DFT results

* CaF2-type CoSi₂, +3% biaxial strain in the (110) plane: PBEsol electrical resistivity at 300 K 12.8 uOhm cm [expt.: unstrained CoSi2 (fluorite, Fm-3m): resistivity 15 μΩ cm (298 K, approximate)]
* Pd₂Ga₂Ge (space group P3̄m1): r2SCAN electrical resistivity at 300 K 18.5 uOhm cm
* WNb2C3 (space group Amm2): r2SCAN electrical resistivity at 300 K 62.9 uOhm cm
* Sr2CuZn (space group Amm2), on the lattice of Sr2IrZn: r2SCAN electrical resistivity at 300 K 21.3 uOhm cm
* SrAu₂Sn (space group R3̄m): r2SCAN electrical resistivity at 300 K 24.6 uOhm cm
* InGa₂ (space group R3̄m): PBEsol electrical resistivity at 300 K 15.0 uOhm cm
* CaPdAgZn (space group R3m): PBEsol electrical resistivity at 300 K 8.5 uOhm cm
* NbMo (space group Cmm2): r2SCAN electrical resistivity at 300 K 7.3 uOhm cm
* Zr2ZnC (space group R-3m): PBEsol electrical resistivity at 300 K 21.6 uOhm cm
* ZrIn2Al (space group I4/mmm): r2SCAN electrical resistivity at 300 K 11.7 uOhm cm
* SrPt₂Al (space group R3̄m): r2SCAN electrical resistivity at 300 K 12.7 uOhm cm
* TaAg2In (space group F-43m): PBEsol (remark: doubtful: two programs disagree under PBEsol) electrical resistivity at 300 K 31.9 uOhm cm
* MgTaRu₂ (space group Fm3̄m): PBEsol electrical resistivity at 300 K 14.2 uOhm cm
* RhPdCu₆ (space group P4/mmm), on the lattice of RhNiCu6: PBEsol electrical resistivity at 300 K 6.1 uOhm cm
* Sc₂Rh₃Ge (space group R3̄m): r2SCAN electrical resistivity at 300 K 47.1 uOhm cm
* LaRhGa₆ (space group P4/mmm): r2SCAN electrical resistivity at 300 K 21.7 uOhm cm
* Pd₂CuSn (space group P4/mmm): PBEsol electrical resistivity at 300 K 9.9 uOhm cm
* Sr2CuSi (space group R3m): r2SCAN electrical resistivity at 300 K 38.6 uOhm cm
* fluorite-type LaH₂ (space group Fm3̄m): PBEsol electrical resistivity at 300 K 15.9 uOhm cm [expt.: resistivity 30 μΩ cm (295 K)]
* ordered W₀.₅Mo₀.₅ (space group Fd3̄m): PBEsol electrical resistivity at 300 K 5.9 uOhm cm
* ordered SrAl₀.₅In₁.₅ (space group Cm): r2SCAN electrical resistivity at 300 K 40.5 uOhm cm
* AgCuZn₂ (space group I4/mmm): r2SCAN electrical resistivity at 300 K 4.6 uOhm cm
* HfRhPdCu (space group Pmmm): r2SCAN electrical resistivity at 300 K 17.5 uOhm cm
* Sc₃CoAl₃Si₂ (space group P6̄2m): PBEsol electrical resistivity at 300 K 30.0 uOhm cm